Simulation summary

formula & space group & system & functional & remark & result & observed \\
\hline
Mg2 O6 Sn1 Zr1 & R3 & - & HSE06 & - & volume 11.3 A^3/atom & - \\
As1 P1 Pb2 Rb2 & P3m1 & - & HSE06 & - & theoretical band gap 0.79 eV & - \\
Hg1 Se3 Te3 Zn5 & P3m1 & P = 0.5 GPa & HSE12 & - & lowest photon energy hν with α ≥ 10 μm⁻¹ 3.432 eV; reflectivity at 589 nm 22.70 %; refractive index n (λ = 589 nm) 2.806; optical extinction coefficient at a wavelength of 589 nm 0.188; refractive index n (λ = 193 nm) 2.436; optical extinction coefficient at a wavelength of 193 nm 2.004 & - \\
Al1 Au1 Cu2 & P4/mmm & lattice parameters set to PdCu2Al values & PBEsol & - & near-Fermi-level density of states (DOS, window half-width ≈ 0.2 eV) 0.288 states/eV per atom; average Fermi velocity 10.48 10⁵ m/s; G_VRH 56.81 GPa; VRH Young's modulus 156.0 GPa; elastic constant C11 249.3 GPa; elastic constant C12 218.1 GPa & - \\
α-CF4 & C2/c & - & rVV10 & - & volume 12.6 A^3/atom & volume 13.32 Å³/atom (diffraction) \\
B19 MoPt & - & -1% uniaxial deformation along [100] & PET-MAD-S 1.6 (machine-learned potential) & - & total energy per atom referenced to zero strain 2.194 meV per atom; stress along the uniaxial loading direction (positive for tension) -4.675 GPa & - \\
C4 Si3 Ta1 & Amm2 & P = 6 GPa & PBEsol & - & volume 11.0 A^3/atom & - \\
Be1 Mg1 Te4 Zn2 & P3m1 & - & PET-MAD-S 1.6 (machine-learned potential) & - & elastic constant C44 16.91 GPa; Hill-averaged Poisson ratio 0.290; polycrystalline longitudinal sound velocity 3.852 km s⁻¹; polycrystalline shear wave velocity 2.095 km s⁻¹; elastic-constant Debye temperature TD 228.4 K & - \\
Ga2B3N5 & Cm & - & GW (G0W0@r2SCAN) & - & theoretical minimum direct energy gap 5.177 eV & - \\
Fe3Sn & Pm-3n & - & PET-OMat-S (machine-learned potential) & - & G_VRH 31.24 GPa; VRH Young's modulus 85.97 GPa; elastic constant C11 243.1 GPa; elastic constant C12 52.03 GPa; elastic constant C44 11.31 GPa; Hill-averaged Poisson ratio 0.376 & - \\
Ca1 Mo1 O4 & I4_1/a & P = 16 GPa & PBEsol & - & volume 11.1 A^3/atom & Ca1 Mo1 O4 (I41/a) at ambient pressure: volume 12.99 Å³/atom (298 K, diffraction) \\
Ir1 Ti1 & P4/mmm & - & r²SCAN & - & volume 14.9 A^3/atom & volume 14.74 Å³/atom (diffraction) \\
Pd1 Pt2 Sb2 & R-3m & +1% uniaxial deformation along [11-20] & SevenNet-0 (machine-learned potential) & - & volume 20.5 A^3/atom & - \\
Te1 Zr2 & Cmcm & (010) in-plane biaxial strain of +3% & MACE-MPA-0 (machine-learned potential) & - & total energy per atom referenced to zero strain 18.96 meV per atom; mean in-plane stress (negative in compression) 4.434 GPa & - \\
C4H6N2S2Sn & Pmmn & - & revM11 & - & theoretical band gap 10.40 eV & - \\
Ca1 O8 Sr1 Y2 & Cm & - & r²SCAN & - & volume 14.1 A^3/atom & - \\
Ca1 Cu2 O2 & I4_1/amd & - & PBEsol+U & - & theoretical minimum direct energy gap 1.800 eV & - \\
Fe4 Ga5 Ir1 & P4/mmm & - & r²SCAN & - & theoretical band gap 0.00 eV & - \\
Al4 Co1 Ir5 & P4/mmm & - & optB88-vdW+SOC & - & near-Fermi-level density of states (DOS, window half-width ≈ 0.2 eV) 0.500 states/eV per atom; largest local magnetic moment (spin contribution) 1.875 Bohr magnetons; maximum absolute local orbital moment 0.047 Bohr magnetons & - \\
Sc1 Se1 Y1 & P4/nmm & - & SCAN & - & near-Fermi-level density of states (DOS, window half-width ≈ 0.2 eV) 0.766 states/eV per atom & - \\
C31H16Br2N9 & P-1 & - & B1WC & - & theoretical minimum direct energy gap 0.307 eV & - \\
Bi1 Nb2 Sb1 Ti2 & I4mm & lattice parameters set to Zr2Ti2BiSb values & r²SCAN & - & near-Fermi-level density of states (DOS, window half-width ≈ 0.2 eV) 0.820 states/eV per atom; elastic constant C11 80.78 GPa; elastic constant C12 33.81 GPa; elastic constant C13 144.0 GPa; elastic constant C33 18.28 GPa; elastic constant C44 -20.54 GPa & - \\
In6 Ir1 Se1 Te1 & P-62c & - & r²SCAN & - & density 7.959 g/cm³; average nearest-neighbor distance 2.880 Å; lattice constant a 7.676 Å; cell length c 8.895 Å; average distance from the In site to the atoms in its nearest-neighbour shell 3.294 Å & - \\
Mg5MnPt6 & Immm & - & PBEsol & not the ground state & incompressibility 145 GPa & - \\